First-principles data

We ran r²SCAN+rVV10 on monoclinic AlIn3N3As in Pm and found that its mean first-shell distance at the In site is 2.184 Å.
When Z-phase TaCrN is calculated with r²SCAN, the V/N is 11.0 Å3/atom.
When NbSn2S6 in R-3 is calculated with r²SCAN+rVV10+SOC (remark: doubtful: it includes the strain energy of another functional's geometry), the ΔE_f is -0.75 eV per atom.
When rhombohedral Sb2Se2Te in R3m is calculated with PBEsol+D3(BJ), the V/N is 27.2 Å3/atom. In the lab, it shows a volume of 28.79 Å³/atom (diffraction).
When monoclinic Sc2Ge2O7 in C2/m (constrained to the Sc2Si2O7 lattice) is calculated with LAK, the calculated lowest direct bandgap is 5.394 eV.
When rhombohedral LiGaMn2O6 in R3 (ferromagnetic (0001) sheets with alternating magnetization) is calculated with SCAN, the calculated lowest direct bandgap is 1.860 eV.
When rhombohedral CsHgN3O6 in R3 (biaxial ε_∥ = -3%, (0001) plane) is calculated with TASK (remark: doubtful), the orientationally averaged effective hole mass (harmonic average) is 1.308 m_e.
We ran MGGAC on rhombohedral Co3Cu3C2 in R32 and found that its net magnetization is 0.30 μB/atom.
We ran r²SCAN on Ruddlesden-Popper Ba2SnO4 ([110]–[001] shear strain: +1.5%) and found that its calculated VBM–CBM gap is 3.42 eV.
We ran SevenNet-0 (machine-learned potential) on tetragonal Mn3Ni2 in P4/mmm and found that its ΔE_f is -0.04 eV per atom.
When tetragonal Sc2LiGa2 in P4/mbm is calculated with SevenNet-l3i5 (machine-learned potential) (remark: doubtful: it relaxed to a cell whose proportions differ from the given one's by over 8%; without LO-TO splitting), the ω_max(Γ) is 254 cm^-1.
We ran rVV10 on orthorhombic Os2Fe4GaSn in Amm2 (biaxial ε_∥ = -1.2%, (010) plane) and found that its DOS near E_F (about ±0.2 eV) is 0.995 states/eV per atom, its spin polarization near the Fermi level is -21.08 % and its largest on-site spin moment is 2.085 μ_B.
We ran MACE-MPA-0 (machine-learned potential) on orthorhombic TaNbO4 in Pmn21 (remark: without LO-TO splitting) and found that its ω_max(Γ) is 624 cm^-1.
We ran r²SCAN on MnP-type NiGe (-1.5% uniaxial strain parallel to [001]) and found that its DOS near E_F (about ±0.2 eV) is 0.256 states/eV per atom, its elastic strain energy is 1.326 meV/atom and its applied uniaxial stress (σ > 0 for tension) is -2.131 GPa.
We ran r²SCAN on orthorhombic Hf4C3Se in Cmmm and found that its ΔE_f is -1.05 eV per atom.
We ran GGA-PBEsol on tetragonal MoB (+3% uniaxial strain parallel to [001]) and found that its DOS near E_F (about ±0.2 eV) is 0.346 states/eV per atom, its elastic strain energy is 12.82 meV/atom and its applied uniaxial stress (σ > 0 for tension) is 12.99 GPa.
When In2Ga4AlSb7 in R3m (+4.5% biaxial strain in the (11-20) plane, other dimensions held) is calculated with r²SCAN, the elastic strain energy is 41.87 meV/atom and the mean in-plane normal stress in the tension-positive convention is 4.426 GPa.
When C6H7FO3 in P1 (at 4 GPa) is calculated with mBEEF, the electron effective mass is 1.89 m_e.
When α-Ti in P63/mmc (+6.75% shear strain between [0001] and [11-20]) is calculated with SG4, the calculated VBM–CBM gap is 0.00 eV. In experiments on unstrained Ti (P63/mmc), the band gap is 0 eV (a metal, no gap).
When tetragonal Hg2SnGeP4 in I-4 is calculated with GGA-PBEsol, the bulk modulus B_0 is 70 GPa.
When trigonal ZrSn2S6 in P-31m is calculated with MS2 (remark: doubtful: it includes the strain energy of another functional's geometry), the ΔE_f is -0.85 eV per atom.
When UPt4B in P6/mmm (+1.5% biaxial strain in the (11-20) plane, other dimensions held) is calculated with r²SCAN (remark: doubtful), the mean in-plane normal stress in the tension-positive convention is 5.715 GPa.
We ran SevenNet-0 (machine-learned potential) on orthorhombic V4CoNi3Si4 in Pmm2 and found that its ΔE_f is -0.24 eV per atom.
We ran r²SCAN on tetragonal SrCaCoMoO6 in P42/m (remark: doubtful: two programs disagree under PBEsol) and found that its spin polarization near the Fermi level is -96.69 %.
We ran HSE on monoclinic Pb4Zn4Se2Te3S3 in Pm (remark: doubtful: the cells may differ in a second way, such as a distortion that only some of them made, so their differences needn't come from the stated change) and found that its calculated VBM–CBM gap is 0.76 eV.
When orthorhombic Ag5In2 in Cccm is calculated with HSE (remark: doubtful: it includes the strain energy of another functional's geometry), the ΔE_f is -0.04 eV per atom.
When monoclinic Ag2HgSiSe3Te in Cm (biaxial ε_∥ = +1.5%, (010) plane) is calculated with r²SCAN, the V/N is 27.5 Å3/atom.
We ran HSE on AlB2-type CrB2 in P6/mmm (under biaxial strain of +3% in the (0001) plane, other dimensions fixed) and found that its net magnetization is 0.74 μB/atom.
When trigonal MoF6 in P-31m (1.5 GPa) is calculated with PET-MAD-S 1.6+D3(BJ) (machine-learned potential), the V/N is 12.6 Å3/atom. When MoF6 (Pnma) at ambient pressure is measured, the volume is 14.16 Å³/atom (diffraction).
When tetragonal Ag2AlTlS4 in I-4 is calculated with PET-OMat-S (machine-learned potential), the softest optical mode frequency at q = 0 (negative if unstable) is 32.82 cm^-1.
We ran r²SCAN on GaB2NAs2 in P3m1 and found that its shear modulus (VRH average) is 119.2 GPa, its polycrystalline Young's modulus (Hill) is 280.8 GPa, its elastic modulus C11 is 327.7 GPa, its elastic modulus C12 is 58.56 GPa and its elastic modulus C13 is 44.65 GPa.
We ran SevenNet-l3i5 (machine-learned potential) on hexagonal In4SiC4 in P63mc (remark: without LO-TO splitting) and found that its ω_max(Γ) is 736 cm^-1.